Calculated properties

Compound & Space group & System & Theory & Remark & Calculated band gap [eV] & experiment \\
\hline
Sr$_6$N$_2$BiAs & Fm$\bar{3}$m & - & DFT-r2SCAN & - & 0.7 & - \\
Ni4Ge & P-1 & on the lattice of Pd4Ge & DFT-HSE06 & - & 0.0 & - \\
Ga$_4$B$_3$As$_7$ & R3m & - & evGW0@r²SCAN & - & 1.1 & - \\
W$_2$CrSe$_4$Te$_2$ & P3m1 & at 4 GPa & GW (G0W0 from r²SCAN) & - & 0.7 & - \\
HfZrSnSe$_6$ & P3m1 & - & optB88-vdW & - & 0.0 & - \\
La$_2$InO$_2$ & I4/mmm & (001) in-plane biaxial strain of -0.8% & DFT-HSE06 & - & 0.0 & - \\
B2ClBr5 & Pm & at 4 GPa & DSH & - & 5.7 & - \\
CdSn2Se2Te & I4/mmm & - & DFT-HSE06 & - & 0.0 & - \\
PdNb2Se6 & C2/m & -1% biaxial strain in the (100) plane & HSE06+D3(BJ) & - & 0.0 & - \\
Ba$_2$In$_7$Sn & P$\bar{4}$m2 & - & DFT-r2SCAN & - & 0.0 & - \\
famatinite-type In$_{0.75}$Ga$_{0.25}$As & - & - & r²SCAN0 & - & 1.3 & In0.75Ga0.25As (alloy, F-43m): band gap 0.57 eV (13 K, photoluminescence) \\
BaLi$_2$GeS$_4$ & I$\bar{4}$2m & - & DD-PBE0 & - & 3.5 & band gap 3.66 eV (tetragonal) \\
CaOF & C2/m & - & DFT-HSE06 & - & 5.8 & - \\
Mn$_4$GeC$_2$As & P$\bar{6}$m2 & - & vdW-DF2 & - & 0.0 & - \\
Co$_5$Pt$_4$Ni & Pmmm & - & PBEsol+DMFT & - & 0.0 & - \\
Ta$_3$MoN$_2$ & P$\bar{3}$m1 & ordered, space group P$\bar{3}$m1, 25% unlike pairs & DFT-HSE06 & - & 0.0 & - \\
CO$_2$ (carbon dioxide) & C2/c & at 6 GPa & HSE06+D3(BJ) & - & 8.6 & - \\
Heusler TiCu$_2$Al & - & - & DFT-HSE06 & - & 0.0 & - \\
Sr$_2$HgPBi & P2$_1$/m & - & DFT-HSE06 & - & 0.2 & - \\
C12H6N2O2S2 & P21/c & at 6 GPa & evGW0@r²SCAN & - & 2.0 & - \\
MgB$_4$ (magnesium tetraboride) & Pnma & (100)-plane biaxial strain: +2.4%, cell clamped out of plane & M06-HF & - & 4.0 & - \\
AgCuSe (silver copper selenide) & P6$_3$/mmc & constrained to the NaCuSe lattice & DFT-HSE06 & - & 0.0 & - \\
Cu$_6$CAs$_2$ & P$\bar{3}$1m & at 10 GPa & DFT-PBEsol & - & 0.0 & - \\
Ta$_2$Ir$_5$RuGe$_4$ & I4/mmm & - & HISS & - & 0.0 & - \\
Li$_3$MgPt$_4$Zn$_4$ & Cm & - & DFT-HSE06 & - & 0.0 & - \\
Sr$_2$ZnF$_6$ & I4/mmm & - & TPSS & - & 4.5 & - \\
GdS$_2$ (gadolinium disulfide) & P2$_1$/c & - & DFT-HSE06 & - & 0.6 & - \\
As4Al2NSb5 & Pm & on the lattice of In4Al2NSb5 & DFT-HSE06 & - & 0.0 & - \\
AgBC$_4$N$_4$ (silver tetracyanoborate) & P$\bar{4}$3m & (001) in-plane biaxial strain of +1.6% & HSE12 & - & 6.5 & - \\
SrLaAsSe & R3m & - & DFT-r2SCAN & - & 1.2 & - \\
Co$_6$Mg$_3$Al$_2$Si & Immm & at 3 GPa & r²SCAN-L & - & 0.0 & - \\
AgMn2GaSe4 & I-42m & - & mTASK & not the ground state & 1.8 & - \\